{"compound": "HfNbW2Si4", "space_group": "Pmm2", "method": "PET-OMat-S (machine-learned potential)", "remark": "without LO-TO splitting", "highest zone-center phonon frequency [cm⁻¹]": 409}
{"compound": "Ge2Sn", "space_group": "I-4m2", "method": "GGA-PBE", "density of states within about 0.2 eV of the Fermi level [states/eV per atom]": 0.076}
{"compound": "Sn2GePb", "space_group": "Pmm2", "system": "+2.4% shear strain between [010] and [001]", "method": "r²SCAN", "density of states within about 0.2 eV of the Fermi level [states/eV per atom]": 0.103}
{"compound": "PdPtMn2", "space_group": "F-43m", "method": "rSCAN", "remark": "not the ground state", "net magnetic moment [μB per atom]": 2.17}
{"compound": "β-gallium nitride", "experimental value": "GaN (wurtzite, P63mc): bulk modulus = 210 GPa (Brillouin scattering)", "method": "DFT-LDA", "bulk modulus [GPa]": 202}
{"compound": "AlB2-type ZrB2", "space_group": "P6/mmm", "system": "-3.6% biaxial strain in the (0001) plane", "method": "PW91", "lowest optical phonon at the zone centre (negative if imaginary) [cm⁻¹]": 462.0}
{"compound": "PtNiCu2", "space_group": "R3m", "system": "+1% (10-10) biaxial strain", "method": "GGA-PBEsol", "strain normal to the (10-10) plane [%]": -0.784}
{"compound": "NbMoPt2", "space_group": "Pm", "system": "-1% (001) biaxial strain", "method": "r²SCAN", "lattice constant a [Å]": 5.583, "lattice constant b [Å]": 4.509, "lattice constant c [Å]": 5.705, "density [g/cm³]": 15.36, "mean distance to the nearest neighbour [Å]": 2.751, "shortest distance from Nb to its first shell of neighbours [Å]": 2.735}
{"compound": "bismuth scandate (BiScO3)", "space_group": "R3c", "method": "LDA+SOC", "calculated smallest direct gap [eV]": 2.750}
{"compound": "GeBi2S2Te2", "space_group": "Imm2", "method": "r²SCAN", "density [g/cm³]": 6.288, "mean distance to the nearest neighbour [Å]": 2.650, "lattice constant a [Å]": 5.716, "lattice constant b [Å]": 6.168, "lattice constant c [Å]": 12.13, "mean distance from the Bi site to its 6 nearest neighbours [Å]": 3.023}
{"compound": "SrPbTi2O6", "space_group": "Pmm2", "system": "strained +3% in shear between [001] and [100]", "method": "r²SCAN", "energy relative to the unstrained cell [meV/atom]": 2.597, "shear stress [GPa]": 2.284}
{"compound": "WTe2", "system": "sheet, -3% uniaxial strain along a shortest lattice vector", "method": "SCAN", "energy relative to the unstrained cell [meV/atom]": 10.73, "uniaxial stress, positive in tension [N/m]": -3.291}
{"compound": "beta-sodium disulfide", "system": "+1% (0001) biaxial strain", "experimental value": "unstrained NaS (R-3m): volume = 26.23 Å³/atom (diffraction)", "method": "GGA-PBE", "volume [Å³ per atom]": 23.1}
{"compound": "silica (SiO2)", "space_group": "P6222", "system": "ε_[11-20] = -2%, uniaxial", "experimental value": "unstrained SiO2 (P6222): volume = 13.23 Å³/atom (diffraction)", "method": "GGA-PBE", "volume [Å³ per atom]": 13.9}
{"compound": "dhcp palladium", "system": "+3% (0001) biaxial strain", "method": "PET-OMat-S (machine-learned potential)", "energy relative to the unstrained cell [meV/atom]": 18.24, "mean in-plane stress, positive in tension [GPa]": 5.829}
{"compound": "RuCo3GeSi3", "space_group": "R3", "method": "GGA-PBEsol", "net magnetic moment [μB per atom]": 0.11}
{"compound": "TaNbC", "space_group": "P3m1", "system": "+1.5% (11-20) biaxial strain", "method": "GGA-PBEsol", "density of states at the Fermi level [states/eV per atom]": 0.259, "energy relative to the unstrained cell [meV/atom]": 9.258, "mean in-plane stress, positive in tension [GPa]": 7.296}
{"compound": "zirconium molybdate (ZrMo2O8)", "system": "ultrathin sheet, biaxial in-plane strain ε = +1%", "method": "DFT-LDA", "electron affinity [eV]": 5.80}
{"compound": "alpha-tin", "method": "DFT-LDA", "density of states within about 0.2 eV of the Fermi level [states/eV per atom]": 0.087}
{"compound": "carbon dioxide (CO2)", "space_group": "P3121", "system": "at 5 gigapascals", "method": "PBEsol0", "calculated band gap [eV]": 9.07}
{"compound": "layered LiTiO2", "space_group": "R-3m", "system": "ε_[1-100] = +1.6%, uniaxial", "method": "LAK", "density of states at the Fermi level [states/eV per atom]": 0.409, "mean Fermi velocity [10⁵ m/s]": 4.163}
{"compound": "C14 ScFe2", "space_group": "P63/mmc", "experimental value": "net moment = 0.773 μB/atom (at 4 K, from magnetisation isotherms, on a powder)", "method": "GGA-PBEsol", "net magnetic moment [μB per atom]": 0.81}
{"compound": "Sr2CrPbO6", "space_group": "Fm-3m", "method": "r²SCAN", "formation energy [eV per atom]": -2.21}
{"compound": "Cu2NiAg", "space_group": "R3m", "method": "GGA-PBEsol", "remark": "doubtful", "lattice constant c [Å]": 25.16}
{"compound": "LiCuB2C2", "space_group": "Imm2", "method": "GGA-PBEsol", "formation energy [eV per atom]": -0.08}
{"compound": "Ni3Hg2Ga", "space_group": "P4/mmm", "system": "ε_[110] = +1.5%, uniaxial", "method": "PET-OMat-S (machine-learned potential)", "volume [Å³ per atom]": 14.6}
{"compound": "Au3Cu4", "space_group": "Imm2", "system": "-2% (001) biaxial strain", "method": "EAM (force field)", "remark": "doubtful: it relaxed to a cell whose proportions differ from the given one's by over 8%", "energy relative to the unstrained cell [meV/atom]": 6.240, "mean in-plane stress, positive in tension [GPa]": -3.515}
{"compound": "Mg2ZnO3", "space_group": "P-3m1", "system": "ε_[0001] = -1.5%, uniaxial", "method": "r²SCAN", "remark": "without LO-TO splitting", "highest zone-center phonon frequency [cm⁻¹]": 640}
{"compound": "NiAs-type CrSb", "space_group": "P63/mmc", "method": "DFT-LDA", "net magnetic moment [μB per atom]": 1.28}
{"compound": "Mn7Co", "space_group": "Cmmm", "method": "MACE-MPA-0 (machine-learned potential)", "shear modulus (Hill average) [GPa]": 75.99, "Young's modulus (Hill average) [GPa]": 177.2, "Poisson's ratio (Hill average)": 0.166, "longitudinal speed of sound in a polycrystal [km/s]": 4.790, "transverse speed of sound in a polycrystal [km/s]": 3.031, "elastic Debye temperature [K]": 444.6}
{"compound": "Ga2BiSe4", "space_group": "P4/nnc", "method": "SevenNet-l3i5 (machine-learned potential)", "formation energy [eV per atom]": -0.54}
{"compound": "ordered NaTa0.5Nb0.5O3", "space_group": "Pmm2", "system": "at 12 gigapascals", "method": "LAK", "remark": "doubtful", "mean electron effective mass [electron masses]": 0.47}